DFT results

At the HSE12s level, orthorhombic Al3 Co2 Cu1 (Cmmm, #65) shows a volume of 11.7 Å^3/atom. At the PET-MAD-S 1.6 (machine-learned potential) level, W2IrPt (P4/mmm) shows a volume of 15.1 Å^3/atom. In experiments on VPd3 (I4/mmm), the volume is 14.34 Å³/atom (diffraction). According to MEAM (force field), TiAl3-type VPd3 has a volume of 14.5 Å^3/atom. At the B1WC level, Al2In2PAsSb2 (Fmm2) shows a volume of 27.3 Å^3/atom. According to r²SCAN, trigonal ordered Hf1.5Zr0.5GaC (P3m1, #156) has a volume of 16.4 Å^3/atom. According to PBEsol, tetragonal Cd1 Cs2 O4 Zr1 (I-4, #82) has a volume of 21.3 Å^3/atom. According to LDA, trigonal Cd1 K1 Li1 S2 (P3m1, #156) has a volume of 21.6 Å^3/atom. Measurements on unstrained GaSe (P63/mmc) find a volume of 24.13 Å³/atom (diffraction). At the rVV10 level, γ-GaSe (R3m) (-2% uniaxial strain along [1-100]) shows a volume of 25.4 Å^3/atom. At the r²SCAN level, RhTeS2 (C2/m) (+0.8% biaxial strain in the (001) plane) shows a volume of 21.4 Å^3/atom. According to r2SCAN+SOC, tetragonal Ba1 N2 Ti1 (I-42d, #122) (at 10 GPa) has a volume of 15.6 Å^3/atom. According to r²SCAN, Al2P (C2/m) has a volume of 16.8 Å^3/atom. At the r²SCAN level, tetragonal Ag1 Cl1 S1 Sr1 (P4/nmm, #129) (+2.4% uniaxial strain along [001]) shows a volume of 23.3 Å^3/atom. According to r²SCAN, BaSr (P63/mmc) has a volume of 60.9 Å^3/atom. At the PBEsol level, trigonal Be1 Se2 Zn1 (P3m1, #156) (-3% uniaxial strain along [0001]) shows a volume of 19.3 Å^3/atom. At the r²SCAN level, Re4CoNiSn6 (Immm) shows a volume of 19.3 Å^3/atom. At the PET-OMAD-S+D3(BJ) (machine-learned potential) level, chalcopyrite CuBSe2 (I-42d) (-1.5% uniaxial strain along [001]) shows a volume of 16.0 Å^3/atom. At the PBEsol level, Lu3InS6 (R3) shows a volume of 22.8 Å^3/atom. According to r²SCAN, tetragonal Au1 Ni2 (I4/mmm, #139) has a volume of 12.9 Å^3/atom. At the r²SCAN level, SrLaAg2P2 (P-3m1) shows a volume of 23.0 Å^3/atom. At the PBEsol level, tetragonal Cr2 Sn1 (I4/mmm, #139) shows a volume of 14.0 Å^3/atom. At the LDA level, Rb2SnCd2Te4 (C2/m) shows a volume of 33.6 Å^3/atom. At the r²SCAN level, orthorhombic Nb1 Pt1 (Amm2, #38) (-0.5% uniaxial strain along [001]) shows a volume of 16.6 Å^3/atom. At the HISS level, tetragonal Ag1 V1 (P4/nmm, #129) shows a volume of 15.3 Å^3/atom. According to LDA, tetragonal Au3 Hf2 Zn1 (P4mm, #99) has a volume of 17.1 Å^3/atom.